Computed values

Formula  Symmetry  Case  Functional  Remark  Result  experiment
Li2Cu  P4/mmm  -  optB86b-vdW  -  N(E) within ~0.2 eV of EF 0.357 states/eV per atom  -
rubidium silver gold telluride Rb2AgAuTe2  P-6m2  -  MACE-MPA-0 (machine-learned potential)  -  volume per atom 35.8 Å3/atom  -
indium gallium aluminum arsenide InGa2Al3As6  P3m1  -  GGA-PBEsol  -  volume per atom 23.6 Å3/atom  -
lead cadmium zinc selenide PbCd2ZnSe4  Pm  (001) in-plane biaxial strain of +2.4%, no out-of-plane cell relaxation  SevenNet-0 (machine-learned potential)  -  energy relative to the unstrained structure 8.949 meV per atom; average in-plane normal stress (+ tensile, − compressive) 1.860 GPa  -
Al  P6/mmm  -  r²SCAN  -  density ρ 2.719 g/cm^3; avg. NN distance rNN 2.670 Å; a 4.562 Å; cell parameter along the c axis 2.743 Å; mean radius of the first coordination shell around the aluminum site 2.876 Å  Al (Fm-3m): density = 2.7 g/cm³ (cast)
MgRb2Cl2Br2  I4/mmm  -  r²SCAN  -  E_form -2.15 eV/atom  -
Ga2In3P3Sb2  R3m  +2% uniaxial strain parallel to [1-100]  PET-OMat-S+D3(BJ) (machine-learned potential)  -  volume per atom 26.9 Å3/atom  -
double perovskite strontium aluminum tantalate  Fm-3m  -  r²SCAN  -  E_form -3.41 eV/atom  -
Rb3Cs3H3Br2Cl  Cm  -  GGA-PBEsol  doubtful  mh* (harmonic average over directions) 5.645 m_e  -
Pb4SbBiO  I4mm  -  AM05  -  volume per atom 28.4 Å3/atom  -
hafnium zirconium zinc nitride Hf3ZrZn2N2  Cm  -  r²SCAN  -  mean bond length at the Hf site for 3-fold coordination 2.228 Å; mean bond length at the Zr site for 3-fold coordination 2.314 Å  -
cesium zinc thallium fluoride CsZnTlF4  I4mm  +2% uniaxial strain parallel to [001]  optB88-vdW  -  energy relative to the unstrained structure 0.966 meV per atom; uniaxial stress σ (positive in tension) 0.830 GPa  -
Pt2SnPb intermetallic  P-6m2  -  GGA-PBEsol  -  volume per atom 20.9 Å3/atom  -
Ba3TiSn2O9  P-3m1  -  r²SCAN  doubtful  mh* (harmonic average over directions) 1.111 m_e  -
magnesium mercury zinc telluride MgHgZn2Te4  I-42m  -  GGA-PBEsol  doubtful  average electronic part of the relative permittivity 9.103; polarization-averaged long-wavelength refractive index 3.017  -
Pd3SeS5  P3m1  -  SG4  doubtful: it includes the strain energy of another functional's geometry  E_form -0.23 eV/atom  -
W3Ti intermetallic  P4/mmm  -  TM  -  volume per atom 15.8 Å3/atom  -
ZrAlZn intermetallic  I4mm  -  r²SCAN  without LO-TO splitting  ω_max(Γ) 273 cm-1  -
SnCdCu2SeSTe2  Cm  -  r²SCAN  without LO-TO splitting  ω_max(Γ) 290 cm-1  -
cadmium scandium indium oxide Cd2Sc3InO8  R-3m  -  GGA-PBEsol  doubtful  mh* (harmonic average over directions) 1.656 m_e  -
YMnF6  Fm-3m  -  r²SCAN  -  total magnetic moment per atom 0.50 μ_B/atom  -
Al2In3N3As2  R3m  -  r²SCAN  -  E_form -0.22 eV/atom  -
theta-Al2O3  C2/m  -  GGA-PBEsol  without LO-TO splitting  ω_max(Γ) 819 cm-1  Al2O3 (corundum, R-3c): highest zone-centre phonon = 751 cm⁻¹ (ceramic, Raman backscattering)
Cd3MgSeTe3  P3m1  -  LDA  -  lowest optical phonon frequency at Γ (imaginary shown as negative) 20.93 cm-1  -
B7N5P2  I-4m2  -  r²SCAN  -  E_form -0.67 eV/atom  -
Pd3Au intermetallic  I4/mmm  at 4 GPa  r²SCAN  -  dilatation ΔV/V -2.120 %  -
Au2GeSiS4  Fmm2  -  LDA  -  lowest optical phonon frequency at Γ (imaginary shown as negative) -32.17 cm-1  -
Hf3VP4  P3m1  -  SevenNet-l3i5 (machine-learned potential)  without LO-TO splitting  ω_max(Γ) 382 cm-1  -
Ca2Ge2Te3Se  Pm  -  PET-MAD-S 1.6 (machine-learned potential)  -  Hill-averaged shear modulus GH 27.21 GPa; Young's modulus (Voigt–Reuss–Hill average) 64.61 GPa; highest phonon frequency at q = 0 for the cell used in the calculation 214.3 cm-1; CaGeTe2–CaGeSe2 mixing energy (R-3m endmembers as reference) 11.13 meV per atom; Poisson's ratio (Hill) 0.187; longitudinal sound velocity vl (polycrystalline) 3.791 km s⁻¹  -
Hg3SeTe2  P-4m2  lattice parameters set to Cd3SeTe2 values  HSE  -  computed bandgap energy 0.00 eV  -
potassium lead fluoride KPbF3  Pmmn  -  HSE  -  computed bandgap energy 5.33 eV  -
NiCuAl intermetallic  Imma  -  r²SCAN  -  N(E) within ~0.2 eV of EF 0.477 states/eV per atom  -